Calculated properties

WC run on TiTaO4 (No. 65) finished: magnetic moment = 0.07 μB per atom
revPBE+D3(BJ) run on ZnGeN2 (zinc germanium dinitride) (No. 156) finished: elastic constant C44 = 47.05 GPa, Poisson's ratio (Hill average) = 0.303, longitudinal speed of sound in a polycrystal = 6.202 km/s, transverse speed of sound in a polycrystal = 3.295 km/s, elastic Debye temperature = 482.0 K
MACE-MPA-0 (machine-learned potential) run on PdNi3GeSi3 (Pm) finished: volume = 13.2 Å³ per atom
PET-OMat-S (machine-learned potential) run on NaCaAlAs2 (No. 47) (remark: doubtful: it relaxed to a cell whose proportions differ from the given one's by over 8%) finished: volume = 29.3 Å³ per atom
GFN1-xTB (tight binding) run on PbSi5C6 (P3m1) (remark: without LO-TO splitting) finished: highest zone-center phonon = 882 cm⁻¹
GGA-PBE run on W3MoSe8 (Pmm2), +3% biaxial strain in the (010) plane finished: electron effective mass = 0.58 electron masses
HSE06@PBE run on In3GaSe4 (P3m1), +2% uniaxial strain along [11-20], other dimensions held finished: theoretical smallest direct gap = 0.771 eV
PBE+D3(BJ) run on TlSbO2 (P4mm), -1.5% biaxial strain in the (001) plane (remark: without LO-TO splitting) finished: highest zone-center phonon = 485 cm⁻¹
GGA-PBEsol run on YH2Cl (No. 191) finished: bulk modulus = 65 GPa
PBE+U run on monoclinic strontium cobalt tungstate finished: lattice constant a = 5.680 Å, lattice constant b = 5.683 Å, lattice constant c = 9.836 Å, β of the conventional cell = 125.2 °; vs measured: a = 5.613 Å (2 K, neutron powder diffraction, on the paper's own axes)
HSE run on In2GaPAs2 (No. 8) finished: theoretical smallest direct gap = 1.000 eV
GGA-PBE run on ordered CdSe0.5Te0.5 (No. 187), at 3 GPa finished: volume = 25.0 Å³ per atom